Computed values

| formula | symmetry | system | method | remark | result | experiment |
|---|---|---|---|---|---|---|
| KBe4Sb3 | P4/mmm | - | hybrid DFT (HSE06) | - | computed smallest direct gap 0.335 eV; hole mass (harmonic mean over directions) 0.171 m_e; shear modulus (Hill average) 15.21 GPa; Young's modulus (Hill average) 40.03 GPa; elastic constant C11 107.1 GPa; elastic constant C12 1.95 GPa | - |
| Rb2LaBiTe2S2 | P2/m, monoclinic | - | BLYP | - | volume 38.4 Å³ per atom | - |
| Cu2HgSnSeSTe2 | P1, triclinic | - | PET-OMAD-S (machine-learned potential) | - | volume 25.8 Å³ per atom | - |
| KSeO2Cl | P2_1/m, monoclinic | - | hybrid DFT (HSE06) | - | volume 24.6 Å³ per atom | - |
| intermetallic Rh2ZnAl | P4/mmm, tetragonal | - | MACE-MPA-0 (machine-learned potential) | - | lowest optical phonon at the zone centre (negative if imaginary) 126.8 cm⁻¹ | - |
| BaSr2Y4O9 | R3 | - | DFT (PBEsol) | - | elastic Debye temperature 402.7 K | - |
| LiCdPSe4 | I-4 | - | PET-OMat-S (machine-learned potential) | - | bulk modulus 20 GPa | - |
| intermetallic BaScAl | I4/mmm, tetragonal | - | DFT (PBEsol) | - | shear modulus (Hill average) 18.41 GPa; Young's modulus (Hill average) 46.03 GPa; elastic constant C11 64.00 GPa; elastic constant C12 10.28 GPa; elastic constant C13 18.77 GPa; elastic constant C33 52.71 GPa | - |
| silver actinium lead selenide (AgAcPb2Se4) | I4/mmm, tetragonal | - | SevenNet-l3i5 (machine-learned potential) | - | volume 29.3 Å³ per atom | - |
| cadmium tin sulfide (Cd4SnS5) | Imm2, orthorhombic | - | DFT (r2SCAN) | - | hole mass (harmonic mean over directions) 2.856 m_e | - |
| intermetallic Mg4GaSn | P4/mmm, tetragonal | - | DFT (PBEsol) | - | volume 23.9 Å³ per atom | - |
| indium antimonide (In3Sb2) | P-3m1, trigonal | - | DFT (LDA) | - | formation energy 0.01 eV per atom | - |
| ordered Zr0.5Ti0.5Al3 | P-6m2, hexagonal | - | DFT (PBEsol) | - | elastic constant C33 152.2 GPa; elastic constant C44 67.46 GPa; Poisson's ratio (Hill average) 0.261; longitudinal speed of sound in a polycrystal 7.013 km/s; transverse speed of sound in a polycrystal 3.987 km/s; elastic Debye temperature 520.3 K | - |
| Tl3Cd2Cl7 | I4/mmm | - | vdW-DF2 | - | computed band gap 2.26 eV | - |
| Ba2CdBiAs | Cmc21 | - | DFT (PBEsol) | - | transverse speed of sound in a polycrystal 1.730 km/s; elastic Debye temperature 175.6 K | - |
| intermetallic ZnSc2In | Pmmm, orthorhombic | - | DFT (r2SCAN) | - | density 5.514 g/cm³; mean distance to the nearest neighbour 2.937 Å; lattice constant a 3.402 Å; lattice constant b 3.420 Å; lattice constant c 6.990 Å; mean distance from the Zn site to its 12 nearest neighbours 3.065 Å | - |
| HfZr2Se3S3 | P1, triclinic | - | r2SCAN+D3(BJ) | - | volume 24.2 Å³ per atom | - |
| intermetallic Ba2In | I4/mcm, tetragonal | - | DFT (PBEsol) | - | density 4.728 g/cm³; mean distance to the nearest neighbour 3.611 Å; lattice constant a 8.374 Å; lattice constant c 7.803 Å; mean distance from the In site to its 10 nearest neighbours 3.669 Å | - |
| zinc sulfide (ZnS) | P3m1, trigonal | - | CHGNet 0.3.0+D3(BJ) (machine-learned potential) | without LO-TO splitting | highest zone-center phonon 316 cm⁻¹ | ZnS (F-43m): highest zone-centre phonon = 276.9 cm⁻¹ (inelastic neutron scattering at room temperature) |
| intermetallic Mg3Y2Sc | P4/mmm, tetragonal | - | WC | - | lowest optical phonon at the zone centre (negative if imaginary) 93.78 cm⁻¹ | - |
| ordered Cs1.5Li1.5Bi | R-3m, rhombohedral | - | evGW@r2SCAN | - | computed smallest direct gap 2.176 eV | - |
| AlGa3Se4 | C2 | - | SevenNet-0 (machine-learned potential) | - | formation energy -0.51 eV per atom | - |
| iron germanide (Fe9Ge) | C2/m, monoclinic | at 20 GPa | DFT (r2SCAN) | - | lowest optical phonon at the zone centre (negative if imaginary) 154.0 cm⁻¹ | - |
| rubidium tin antimonide (RbSnSb) | R3m, rhombohedral | - | HSE12 | - | computed band gap 0.95 eV | - |